{"compound": "R8 elemental silicon", "space_group": "#148", "lab value": "Si (Fd-3m): volume = 20.02 Å³/atom (298 K, diffraction)", "method": "GFN1-xTB (tight binding)", "volume [Å³/atom]": 19.9}
{"compound": "Pb4S2SeTe", "system": "atomically thin sheet", "method": "PBE", "remark": "doubtful", "electron affinity [eV]": 3.04}
{"compound": "Li3Co4O4F3", "space_group": "I4/mmm", "system": "-1% biaxial strain in the (001) plane", "method": "PBE", "density of states within about 0.4 eV of the Fermi level [states/eV per atom]": 0.712, "spin polarisation near the Fermi level [%]": -76.45, "largest spin moment on one atom [μB]": 2.530, "energy relative to the unstrained cell [meV/atom]": 1.398, "mean in-plane stress, positive in tension [GPa]": -1.980}
{"compound": "FeSbTe4", "space_group": "#10", "method": "rev-vdW-DF2", "volume [Å³/atom]": 26.7}
{"compound": "Sr3Mn2O8", "space_group": "R-3m", "system": "on the lattice of Ba3Mn2O8", "method": "PBEsol+U", "largest spin moment on one atom [μB]": 1.921}
{"compound": "InGa2YN4", "space_group": "#10", "method": "PET-MAD-S 1.6 (machine-learned potential)", "volume [Å³/atom]": 11.4}
{"compound": "NiPdGe2", "space_group": "#31", "system": "-1% axial strain in the [001] direction", "method": "LAK", "density of states within about 0.2 eV of the Fermi level [states/eV per atom]": 0.274}
{"compound": "NiPtGeSi", "space_group": "#6", "system": "+2% biaxial strain in (010), no Poisson relaxation", "method": "PBE", "density of states within about 0.2 eV of the Fermi level [states/eV per atom]": 0.383, "energy relative to the unstrained cell [meV/atom]": 11.52, "mean in-plane stress, positive in tension [GPa]": 6.045}
{"compound": "La2FeAlO6", "space_group": "P4/mmm", "method": "PET-OMat-S (machine-learned potential)", "remark": "without LO-TO splitting", "highest zone-center phonon [cm-1]": 680}
{"compound": "HfZrSe4", "space_group": "R-3m", "method": "PBEsol", "density of states at the Fermi level [states/eV per atom]": 0.345}
{"compound": "2H-CuAlO2", "space_group": "P63/mmc", "lab value": "volume = 9.99 Å³/atom (diffraction)", "method": "rigid-ion Morse (force field)", "volume [Å³/atom]": 9.8}
{"compound": "Ga2In2P3As", "space_group": "#25", "method": "PBEsol", "calculated band gap [eV]": 0.53}
{"compound": "B6Al2P7As", "space_group": "#156", "method": "LDA", "density of states within about 0.4 eV of the Fermi level [states/eV per atom]": 0.167}
{"compound": "GaS", "system": "sheet, on the lattice of GaSe", "method": "PBE+D3(BJ)", "ionization potential [eV]": 6.03}
{"compound": "ordered Ge0.75Si0.25O2", "space_group": "#10", "method": "PBE", "mean distance from the Ge site to its 6 nearest neighbours [Å]": 1.908}
{"compound": "LaYAl2O6", "space_group": "P-3m1", "method": "PBE", "volume [Å³/atom]": 12.9}
{"compound": "CrAuS2", "space_group": "#166", "method": "r2SCAN", "largest spin moment on one atom [μB]": 2.957}
{"compound": "NiSi2 (nickel disilicide)", "space_group": "#225", "system": "-0.75% axial strain in the [110] direction", "method": "r2SCAN", "density of states within about 0.2 eV of the Fermi level [states/eV per atom]": 0.277, "mean Fermi velocity [10⁵ m/s]": 6.765}
{"compound": "CuGe3Te4", "space_group": "Cmmm", "method": "PBE", "density of states within about 0.2 eV of the Fermi level [states/eV per atom]": 0.425}
{"compound": "Pb2Hg6SeSTe6", "space_group": "R3m", "system": "on the lattice of Cd2Hg6SeSTe6", "method": "LDA", "calculated band gap [eV]": 0.42}
{"compound": "FeCr2S4 (iron thiochromite)", "space_group": "#227", "lab value": "ordered moment = 3.69 μB (for Fe, at 4 K, by neutron diffraction, on a powder)", "method": "r2SCAN", "density of states within about 0.4 eV of the Fermi level [states/eV per atom]": 0.359, "spin polarisation near the Fermi level [%]": 96.26, "largest spin moment on one atom [μB]": 3.067}
{"compound": "B4NP2As", "space_group": "#38", "system": "at 4 GPa", "method": "GFN1-xTB (tight binding)", "volume [Å³/atom]": 10.5}
{"compound": "Pb2SbI", "space_group": "#156", "method": "PET-MAD-S 1.6 (machine-learned potential)", "lowest optical phonon at the zone centre (negative if imaginary) [cm⁻¹]": 46.96}
{"compound": "Mg2PBr", "space_group": "#160", "method": "PBE+D3(BJ)", "remark": "without LO-TO splitting", "highest zone-center phonon [cm-1]": 409}